Within MACE-MPA-0 (machine-learned potential), In5PAsSb3 (space group R3m) is found to have a cell volume per atom of 32.8 Å3/atom.

Within DFT-PBE, scotlandite (lead sulfite) is found to have a cell volume per atom of 15.5 Å3/atom. Experiment gives it a volume of 14.77 Å³/atom (diffraction).

CsCl-type cesium iodide (space group Pm-3m) was studied in PET-OMat-S (machine-learned potential), where its cell volume per atom equals 51.1 Å3/atom. When it is measured, the volume is 47.62 Å³/atom (diffraction).

hexagonal TiNb3C2N2 (space group P-6m2) was studied in PET-OMat-S (machine-learned potential), where its cell volume per atom equals 10.8 Å3/atom.

Within bond-order (force field), rhombohedral ordered CdSe0.2Te0.8 (space group R3m) is found to have a cell volume per atom of 32.7 Å3/atom.

Within DFT-PBEsol, monoclinic Na2Mg2SbP (space group Cm) is found to have a cell volume per atom of 27.9 Å3/atom.

Within DFT-PBE, tetragonal Sr2FeNiO6 (space group P4/mmm) is found to have a cell volume per atom of 11.3 Å3/atom.

monoclinic BiSbS3 (space group Cm) was studied in PBE+D3(BJ), where its cell volume per atom equals 24.2 Å3/atom.